Calculated properties

Compound, Space group, Case, expt., Functional, Remark, Calculated lowest direct bandgap [eV]
As, Cmce, "sheet, 2 layers", bulk As (Cmce): band gap 0.29 eV (quoted from a scanning tunnelling study), r²SCAN, -, 0.418
orthorhombic tridymite (SiO2), C2221, "(110) surface, 13.1 Å film", "bulk SiO2 (P42/mnm): optical gap 8.75 eV (single crystal, 290 K, optical absorption threshold)", HSE06@PBE, -, 3.588
tetragonal LiSbTe2, P-42_1m, "(100) facet, 7.3 Å thick film", -, HSE06, -, 1.455
monoclinic BeHgZnTe3, Cm, -, -, GGA-PBEsol, -, 0.934
monoclinic Al4GeO8, C2/m, "(001) facet, 15.1 Å thick film", -, PBE0@PBE, -, 4.635
monoclinic In2GaAlN4, Cm, "(010) facet, 8.4 Å thick film", -, HSE06@PBE, -, 1.819
zinc-blende BP, -, "(110) facet, 11.2 Å thick film", "BP (F-43m): smallest direct gap 4.25 eV (film, photo- and electroreflectance)", GGA-PBEsol, doubtful: the gap is so narrow that the bands may be crossed or inverted, 1.040
cuprite Cu2O, -, -, band gap 2.0 eV (cuprite), GGA-PBE, -, 0.510
ilmenite-type ZnSnO3, -, -, "optical gap 3.7 eV (at an unstated temperature, by optical absorption)", HSE06@PBE, -, 3.120
wurtzite AlN, P63mc, -, "band gap 6.2 eV (2H, 300 K)", PW91, -, 4.026
monoclinic InTe, C2/m, -, "InTe (I4/mcm): band gap 0.22 eV (polycrystal, optical absorption)", WC, doubtful: the gap is so narrow that the bands may be crossed or inverted, 0.187
tetragonal Pb4TeSSe2, P4mm, -, -, HSE06, -, 0.635
monoclinic GaB3N3As, Cm, "atomically thin sheet, 1-layer-thick film", -, HSE06@PBE, -, 1.651
romarchite (SnO), -, "atomically thin sheet, thickness of 2 layers", bulk SnO (P4/nmm): smallest direct gap 2.5 eV, PBE+D3(BJ), -, 2.176
chalcopyrite AgInSe2, I-42d, "(110) surface, 8.6 Å film", "bulk AgInSe2 (chalcopyrite, I-42d): band gap 1.24 eV (direct)", GGA-PBEsol, -, 1.060
cubic Mg3P2, Pn-3m, "(111) facet, 7.0 Å thick film", bulk Mg3P2 (Ia-3): band gap 1.6 eV (approximate value), PBE0@PBE, -, 2.792
wurtzite GaP, -, -, "GaP (wurtzite, P63mc): band gap 2.13 eV (nanostructure, 4 K)", GLLB-SC, -, 2.269
tetragonal SiS2, I-42d, "(110) facet, 9.7 Å thick film", -, LDA, -, 2.366
PtS, P42/mmc, "(101) surface, 18.1 Å film", "bulk PtS (tetragonal, B17, P42/mmc): optical gap 0.8 eV (polycrystal)", HSE06, -, 1.553
orthorhombic InAl2PAs2, Imm2, -, -, PBE+D4, -, 1.162
Ag2O, -, "(111) film, about 8 Å thick", -, HSE06@PBE, -, 1.553
brucite (H2MgO2), -, "atomically thin sheet, thickness of 4 layers", -, vdW-DF-cx, -, 2.809
monoclinic ordered Sn0.25Si0.25Ge0.5, C2/m, "(100) facet, film thickness: 20.5 Å, termination: H", -, HSE06, -, 0.677
LiNbO3-type ZnGeO3, R3c, -, -, HSE06@PBE, -, 3.079